With RPBE, we obtain for Ni2Pt2GeSi3 (space group Pm) (+1.6% uniaxial strain along [010], other dimensions held) a strain-induced change in total energy of 2.297 meV atom⁻¹ and a σ_uniaxial (tensile > 0) of 3.069 GPa.

With PET-OMAD-S (machine-learned potential), we obtain for rhombohedral BaTiO3 (space group R3m) (+1.5% biaxial strain in the (0001) plane) an atomic volume of 13.1 Å³ per atom. Experiment gives unstrained BaTiO3 (R3m) a volume of 12.84 Å³/atom (diffraction).

Calculations on Ni2GeSi (space group Pmc21) with SevenNet-0 (machine-learned potential) yield a lowest optical phonon frequency at Γ (imaginary shown as negative) of 89.68 cm-1.

Calculations on Lu2Si2O7 (space group C2/m) (+1% biaxial strain in the (001) plane) with GGA-PBE (remark: doubtful) yield a hole eff. mass (directional harmonic avg.) of 2.574 m_0.

Calculations on In4GaPAs4 (space group I4mm) with r²SCAN (remark: doubtful: it includes the strain energy of another functional's geometry) yield a heat of formation of -0.10 eV/atom.

With HSE, we obtain for PbCdSe2 (space group R-3m) a theoretical smallest direct gap of 1.315 eV.

Calculations on RuPdZn2 (space group Pmm2) (-0.5% (010) biaxial strain) with DFT-LDA yield a density of states N(E) averaged over approximately EF ± 0.2 eV of 0.691 states/eV per atom, a ⟨vF⟩ of 3.783 10⁵ m/s, a strain-induced change in total energy of 0.651 meV atom⁻¹ and an average of the two in-plane principal stresses (tension taken as positive) of -1.470 GPa.

Calculations on baddeleyite titania with DFT-LDA yield an atomic volume of 9.3 Å³ per atom. In the lab, it shows a volume of 8.68 Å³/atom (diffraction).